When ScAlO3 (Pnma) is measured, the volume is 9.30 Å³/atom (283 K, diffraction).
Task: estimate the PBEsol result for scandium aluminate (space group Cm).
Answer: mean atomic volume 10.4 A^3/atom

Measurements on Tl (P63/mmc) find a volume of 28.57 Å³/atom (297 K, diffraction).
Q: What does PBEsol give for hcp thallium?
A: The mean atomic volume is 28.4 A^3/atom.

Experiment gives Na4SiO4 (P-1) a volume of 12.71 Å³/atom (diffraction).
Q: What does PET-OMat-S (machine-learned potential) give for sodium orthosilicate (space group P-1)?
A: The mean atomic volume is 13.2 A^3/atom.

Task: estimate the Stillinger-Weber (force field) result for Cd2ZnTe3 (space group P3m1).
Answer: mean atomic volume 31.9 A^3/atom

Q: What does MACE-MPA-0+D3(BJ) (machine-learned potential) give for Bi2S2Te (space group I41md)?
A: The mean atomic volume is 31.8 A^3/atom.

Q: What does LDA give for Sc2InN3 (space group P-3m1) (+1% biaxial strain in the (0001) plane)?
A: The mean atomic volume is 11.5 A^3/atom.

Task: estimate the PBE+D3(BJ) result for Mg2STe (space group P3m1) (biaxial ε_∥ = +2%, (11-20) plane).
Answer: mean atomic volume 27.7 A^3/atom

Q: What does r2SCAN give for SnSiO4 (space group F-43m)?
A: The mean atomic volume is 22.1 A^3/atom.